DFT results

With PET-MAD-S 1.6 (machine-learned potential), we obtain for orthorhombic TiW (space group Cmmm) (remark: without LO-TO splitting) a highest phonon wavenumber at q = 0 (without LO–TO splitting) of 226 cm-1.
Calculations on rhombohedral Ga5AsSb4 (space group R3m) with DFT (PBEsol) yield a mean atomic volume of 27.4 A^3/atom.
With SevenNet-0 (machine-learned potential), we obtain for orthorhombic Pb2ZrRuO6 (space group Pmm2) (remark: without LO-TO splitting) a highest phonon wavenumber at q = 0 (without LO–TO splitting) of 601 cm-1.
With PET-OMat-S (machine-learned potential), we obtain for monoclinic In6Se7 (space group P21/m) (-0.8% strain applied along the [010] axis) a mean atomic volume of 27.1 A^3/atom. Experiment gives unstrained In6Se7 (P21) a volume of 25.55 Å³/atom (diffraction).
With PET-OMat-S+D3(BJ) (machine-learned potential), we obtain for trigonal HfZr3Se8 (space group P-3m1) (biaxial ε_∥ = +1.6%, (0001) plane) a mean atomic volume of 24.9 A^3/atom.
With MACE-MPA-0 (machine-learned potential), we obtain for tetragonal Ba2ZrTaO6 (space group P4/mmm) a formation energy from the elements of -3.18 eV atom⁻¹.
With DFT (PBEsol), we obtain for orthorhombic TaZn2 (space group Cmmm) (+1.6% uniaxial deformation along [001], cell otherwise fixed) a mean nearest-neighbour distance of 2.727 Å, a smallest first-neighbour distance of tantalum of 2.735 Å and a maximum distance from Ta to its first-shell neighbors of 2.845 Å.
Calculations on trigonal Lu2ScAl9 (space group P-3m1) with DFT (PBE) yield a D_calc of 4.894 g/cm3, a mean nearest-neighbour distance of 2.925 Å, an a of 5.869 Å, a c-axis length of 7.254 Å and an average nearest-neighbor distance at the 12-coordinate Al site of 2.944 Å.
With PBE+U, we obtain for CdZnVO4 (space group P4322) a total magnetic moment per atom of 0.14 μ_B/atom.
Calculations on a free-standing 2D crystal of GeBi2STe3 with DFT (PBE) (remark: doubtful) yield an ionization energy of 4.46 eV.
With r2SCAN meta-GGA, we obtain for Ca3AsCl3 (space group Pm-3m) a CBM effective mass of 0.46 m0.
With DFT (PBEsol), we obtain for tetragonal VMoO5 (space group P4/n) (+3.6% shear, axes [001] and [110]) (remark: doubtful: the cells may differ in a second way, such as a distortion that only some of them made, so their differences needn't come from the stated change) a near-Fermi-level density of states (DOS, window half-width ≈ 0.4 eV) of 0.251 states/eV per atom, a spin polarisation near the Fermi level of 22.95 % and a largest on-site spin moment of 0.537 μB. Experiment gives unstrained VMoO5 (P4/n) an ordered moment of 0.41 μB (for V, 2 K, neutron powder diffraction).
With DFT (PBE), we obtain for tetragonal SnSiO4 (space group P-421m) (biaxial ε_∥ = +1.5%, (001) plane) an a of 4.593 Å, a c-axis length of 5.927 Å, a D_calc of 5.598 g/cm3, a mean nearest-neighbour distance of 1.845 Å, a smallest first-neighbour distance of silicon of 1.803 Å and a maximum distance from Si to its first-shell neighbors of 1.953 Å.
With DFT (PBE), we obtain for trigonal Cr2WMoN4 (space group P3m1) (remark: doubtful) a near-Fermi-level density of states (DOS, window half-width ≈ 0.4 eV) of 0.591 states/eV per atom.
Calculations on tetragonal YBi2O4Cl (space group P4/mmm) with DFT (PBE) yield an ε_s of 29.4.
Calculations on orthorhombic AuPdIn8 (space group C222) with DFT (PBEsol) yield a lowest optical phonon frequency at Γ (imaginary shown as negative) of 31.75 cm-1.
With GFN1-xTB (tight binding), we obtain for orthorhombic TiMo3S8 (space group Imm2) (remark: doubtful: it relaxed to a cell whose proportions differ from the given one's by over 8%) a near-Fermi-level density of states (DOS, window half-width ≈ 0.4 eV) of 0.400 states/eV per atom.
Calculations on Ge2Sb2Se2Te3 (space group Cm) (+2.4% biaxial strain in the (001) plane) with DFT (PBEsol) yield an a of 13.38 Å, a unit cell dimension b of 5.978 Å, a c-axis length of 9.399 Å, a D_calc of 5.918 g/cm3, a mean nearest-neighbour distance of 2.757 Å and an out-of-plane strain ε_⊥ for the (001) orientation of -1.106 %.
With r2SCAN meta-GGA, we obtain for tetragonal Hf2Ni (space group I4/mcm) a formation energy from the elements of -0.33 eV atom⁻¹.
Calculations on trigonal WMoTe4 (space group P-3m1) with optB88-vdW yield a mean atomic volume of 27.2 A^3/atom.
Calculations on rhombohedral ScAlP2 (space group R3m) with PET-OMat-S (machine-learned potential) yield a formation energy from the elements of -0.74 eV atom⁻¹.
Calculations on trigonal MgZn3O4 (space group P3m1) (biaxial ε_∥ = +1%, (0001) plane) with DFT (PBE) yield an out-of-plane strain ε_⊥ for the (0001) orientation of -0.980 %.
Calculations on tetragonal TaVO5 (space group I4mm) (under 4 GPa) with vdW-DF-C09 yield a mean atomic volume of 16.5 A^3/atom. Experiment gives TaVO5 (Pnma) at ambient pressure a volume of 16.19 Å³/atom (diffraction).
With PET-OMat-S+D3(BJ) (machine-learned potential), we obtain for wurtzite GaP (remark: without LO-TO splitting) a highest phonon wavenumber at q = 0 (without LO–TO splitting) of 363 cm-1. In experiments on GaP (F-43m), the highest zone-centre phonon is 364.8 cm⁻¹ (far-infrared ellipsometry).
With PBE+U, we obtain for monoclinic CrSb3Fe2O9 (space group C2/m) a mean atomic volume of 12.8 A^3/atom.
Calculations on trigonal Li2ThN2 (space group P-3) (under 6 GPa) with r2SCAN+rVV10 yield a computed minimum vertical band gap of 2.694 eV.
With SevenNet-0 (machine-learned potential), we obtain for tetragonal Pb2HfZrO6 (space group I4mm) a mean atomic volume of 14.9 A^3/atom.
Calculations on tetragonal Sr2GaTaO6 (space group I4/m) (-2% strain applied along the [001] axis) with DFT (PBEsol) yield an a of 5.588 Å, a c-axis length of 7.777 Å, a D_calc of 7.138 g/cm3, a mean nearest-neighbour distance of 2.089 Å, a smallest first-neighbour distance of oxygen of 1.928 Å and a maximum distance from O to its first-shell neighbors of 1.996 Å. In the lab, unstrained Sr2GaTaO6 (I4/m) shows a = 5.575, c = 7.895 Å (295 K, neutron powder diffraction).
With rigid-ion Morse (force field), we obtain for Mg2SnGeO6 (space group R3) a K_0 of 165 GPa.
With PET-OMAD-S (machine-learned potential), we obtain for Ga4N3P (space group P-43m) (on the lattice of Al4N3P) an isotropic aggregate V_P of 7.003 km/s, a v_t (polycrystal) of 3.663 km/s and a Debye temperature Θ_D from the average sound velocity of 523.7 K.
With PET-MAD-S 1.6 (machine-learned potential), we obtain for trigonal MgHg2SeTe2 (space group P3m1) (keeping the MgCd2SeTe2 lattice) a Hill-averaged shear modulus G_H of 12.18 GPa, a VRH Young's modulus of 33.33 GPa, an elastic modulus C11 of 62.72 GPa, an elastic modulus C12 of 32.93 GPa, an elastic modulus C13 of 29.64 GPa and an elastic modulus C33 of 68.94 GPa.
Calculations on rhombohedral Y2O3 (space group R-3c) (+1.5% equibiaxial strain in (0001), other strain components zero) with GLLB-SC yield a CBM effective mass of 0.49 m0.